Calculated properties

rigid-ion Morse (force field) run on Si3Ge5O16 (space group P1, #1) finished: average volume per atom = 13 A^3/atom
r2SCAN meta-GGA run on Pt-Pd-Ni compound Pt2PdNi3 (space group P3m1, #156) finished: average volume per atom = 13 A^3/atom
vdW-DF2 run on ScBi3Sb2S9 (space group P3m1, #156) finished: average volume per atom = 27 A^3/atom
MACE-MPA-0 (machine-learned potential) run on Hf-Ag-Zn compound HfAgZn2 (space group Fm-3m, #225) finished: average volume per atom = 17 A^3/atom
r2SCAN meta-GGA run on Ag2FeCuSb2O8 (space group P-4) finished: average volume per atom = 15 A^3/atom
PET-OMat-S (machine-learned potential) run on Sr4SbNBr2 (space group P2_1/m, #11) finished: average volume per atom = 32 A^3/atom
CAM-B3LYP+SOC run on thallium lutetium telluride TlLuTe2 (space group P6_3/mmc, #194) finished: average volume per atom = 35 A^3/atom
MEAM (force field) run on Pt-Cu compound Pt7Cu (space group Fm-3m, #225), +2% isotropic strain within the (001) plane finished: average volume per atom = 15 A^3/atom [experiment: unstrained Pt7Cu (Fm-3m): volume 14.77 Å³/atom (diffraction)]
DFT (PBEsol) run on Ir-Co-Al compound Ir5CoAl4 (space group P4/mmm, #123), +0.5% isotropic strain within the (001) plane finished: average volume per atom = 13 A^3/atom
BEEF-vdW run on Rh-Pd-Ni-Ga compound RhPdNi2Ga2 (space group P4mm, #99) finished: average volume per atom = 14 A^3/atom
r2SCAN meta-GGA run on Mg-Pd-Zn-Ga compound MgPd4Zn2Ga (space group Amm2, #38) finished: average volume per atom = 14 A^3/atom
PET-OMAD-S (machine-learned potential) run on hafnium zirconium phosphide HfZr3P4 (space group P-6m2, #187) finished: average volume per atom = 18 A^3/atom
DFT (PBEsol) run on Fe-Pt-Ni compound FePt4Ni4 (space group I4/mmm, #139), -1.6% axial strain in the [100] direction finished: average volume per atom = 13 A^3/atom
DFT (PBEsol) run on Ga5InP4Sb2 (space group Pmm2, #25) finished: average volume per atom = 24 A^3/atom
HSE06+D3 run on As2SSe2 (space group R-3m), +2.4% uniaxial strain along [11-20] finished: average volume per atom = 22 A^3/atom
r2SCAN meta-GGA run on InCuSSe (space group C2/m, #12) finished: average volume per atom = 22 A^3/atom
DFT (PBEsol) run on Tl3SeO3F3 (space group R3m) finished: average volume per atom = 17 A^3/atom
DFT (PBEsol) run on Ag7Zn3 (space group C2/m) finished: average volume per atom = 16 A^3/atom
rev-vdW-DF2 run on Ti3Sn (space group Pm-3m), -2.4% biaxial strain in the (110) plane finished: average volume per atom = 17 A^3/atom
r2SCAN meta-GGA run on Ag-Al compound Ag2Al (space group Pmmn, #59) finished: average volume per atom = 17 A^3/atom
DFT-LDA run on Fe-Pd-Au compound FePd4Au (space group Pmmm, #47), parallel spins finished: average volume per atom = 14 A^3/atom
rev-vdW-DF2 run on Sb3AsTe3 (space group R-3m, #166) finished: average volume per atom = 31 A^3/atom
BEEF-vdW run on Cu-Al compound Cu4Al5 (space group P-1, #2) finished: average volume per atom = 14 A^3/atom
PET-OMAD-S (machine-learned potential) run on Au6InSn (space group P-6m2) finished: average volume per atom = 18 A^3/atom
r2SCAN meta-GGA run on Ca-Pt-Ga-Sn compound Ca2Pt2GaSn3 (space group Cm, #8), external pressure of 1.5 GPa finished: average volume per atom = 21 A^3/atom
SevenNet-0 (machine-learned potential) run on strontium iron ruthenium oxide SrFeRuO6 (space group P-31m, #162) finished: average volume per atom = 14 A^3/atom
MS-B86bl run on magnesium palladium phosphide Mg2Pd5P2 (space group P4/mmm, #123) finished: average volume per atom = 15 A^3/atom
DFT (PBEsol) run on CrAu2Ni (space group I-4m2) finished: average volume per atom = 14 A^3/atom
MACE-MPA-0 (machine-learned potential) run on PtGeO (space group Pca2_1, #29) finished: average volume per atom = 15 A^3/atom
WC run on strontium hafnium titanium oxide Sr2HfTiO6 (space group P4/mmm, #123), external pressure of 10 GPa finished: average volume per atom = 12 A^3/atom
SCAN+rVV10 run on mercury tungsten molybdenum nitride Hg2WMoN4 (space group P-6m2, #187) finished: average volume per atom = 13 A^3/atom
DFT (PBEsol) run on lanthanum platinum arsenide La2PtAs2 (space group P6_3/mmc, #194), -1.5% isotropic strain within the (0001) plane finished: average volume per atom = 24 A^3/atom